Simulation summary

Formula  Symmetry  Functional  Remark  top zone-centre optical mode [1/cm]  expt.
Ca3Zn2CdS3Se3  Cm  MACE-MPA-0 (machine-learned potential)  without LO-TO splitting  314  -
Pt2CoAl4  No. 123  DFT (PBEsol)  without LO-TO splitting  371  -
MnFe5Al4  No. 123  SevenNet-l3i5 (machine-learned potential)  without LO-TO splitting  342  -
Ti3FeTe6  No. 148  PET-OMat-S (machine-learned potential)  without LO-TO splitting  250  -
YRu  No. 221  hybrid DFT (HSE06)  without LO-TO splitting  168  -
W2Mn3Co  R-3m  SevenNet-0 (machine-learned potential)  without LO-TO splitting  331  -
rock-salt scandium mononitride  -  DFT (r2SCAN)  without LO-TO splitting  306  ScN (Fm-3m): highest zone-centre phonon = 340.7 cm⁻¹ (film, spectroscopic ellipsometry)
Cu3PSSe3  No. 8  DFT (r2SCAN)  without LO-TO splitting  408  -
Fe3MnNi8  No. 12  MACE-MPA-0 (machine-learned potential)  without LO-TO splitting  283  -
Ir3NiGa2  No. 164  PET-OMat-S (machine-learned potential)  without LO-TO splitting  233  -
NiAl2B2  P4/mbm  SevenNet-0 (machine-learned potential)  without LO-TO splitting  852  -
MgZn2Se3  No. 119  DFT (PBEsol)  without LO-TO splitting  320  -